Computed values

CdTe (space group R3m, #160) was studied in DD-RSH-CAM, where its theoretical band gap equals 1.8 eV. Experimentally, CdTe (phase not stated) has a band gap of 1.5 eV (rounded value).
AcAlTe2 (space group P21/m) was studied in HSE06 hybrid DFT, where its theoretical band gap equals 1.4 eV.
Within HSE06 hybrid DFT, BeMgGe$_2$P$_4$ (space group I$\bar{4}$, #82) ((001) plane strained biaxially by -3.6%) is found to have a volume per atom of 19 Å³ per atom.
Sc$_2$S$_3$ (space group P2$_1$/m, #11) was studied in GGA-PBEsol (remark: without LO-TO splitting), where its ω$_{max}$(Γ) equals 379 cm⁻¹.
B2 AlFe was studied in r2SCAN meta-GGA, where its density of states within about 0.2 eV of the Fermi energy equals 1.054 states/eV per atom, its Fermi velocity averaged over the Fermi surface equals 3.113 10⁵ m/s, its spin polarization near the Fermi level equals -82.50 % and its maximum local spin moment equals 0.885 μB. Experimentally, it has an ordered moment of 0 μB (for Fe).
ZnCaSrAs$_2$ (space group Cmc2$_1$, #36) ((100) plane strained biaxially by +1.6%) was studied in rev-vdW-DF2, where its theoretical band gap equals 0.5 eV.
Within rMS-RPBEl, Sc$_2$Te (space group P6$_3$/mmc, #194) is found to have a volume per atom of 27 Å³ per atom.
Within optB88-vdW, VLiS$_3$ (space group Cm, #8) is found to have a conduction-band effective mass of 1.55 m0.
Sn$_6$TeSe$_3$ (space group Amm2, #38) was studied in rVV10, where its softest optical mode frequency at q = 0 (negative if unstable) equals -45.05 cm⁻¹.
LiICl$_2$ (space group R$\bar{3}$m, #166) was studied in GGA-PBEsol (remark: doubtful: it relaxed to a cell whose proportions differ from the given one's by over 8%; without LO-TO splitting), where its ω$_{max}$(Γ) equals 450 cm⁻¹.
K$_2$TeO$_3$ (space group P321, #150) was studied in HSE06+BSE, where its E$_b$ (lowest direct exciton) equals 1.770 eV, its first bright exciton energy E$_X$ equals 3.382 eV and its refractive index at λ = 589 nm from the Bethe–Salpeter equation equals 1.845.
Within GGA-PBEsol, cotunnite-type PbBr$_2$ is found to have a Hill-averaged shear modulus G$_H$ of 7.38 GPa, a Hill Young's modulus E$_H$ of 19.97 GPa, a Hill-averaged Poisson ratio of 0.353, a longitudinal sound velocity v$_l$ (polycrystalline) of 2.184 km/s and a transverse acoustic velocity v$_T$ in polycrystalline form of 1.040 km/s.
Within HSE06 hybrid DFT, Fe$_6$BGe$_2$ (space group P$\bar{6}$2m, #189) is found to have a theoretical band gap of 0.0 eV.
Sn$_2$Pb$_3$Se$_5$ (space group R$\bar{3}$m, #166) was studied in r2SCAN meta-GGA (remark: without LO-TO splitting), where its ω$_{max}$(Γ) equals 154 cm⁻¹.
InTeS (space group Cmcm, #63) was studied in r2SCAN meta-GGA, where its E$_{form}$ equals -0.5 eV per atom.
Zn5Se3STe (space group Cm) (+2% biaxial strain in the (001) plane) was studied in DFT-LDA, where its energy relative to the unstrained structure equals 4.936 meV atom⁻¹ and its mean in-plane stress (negative in compression) equals 1.759 GPa.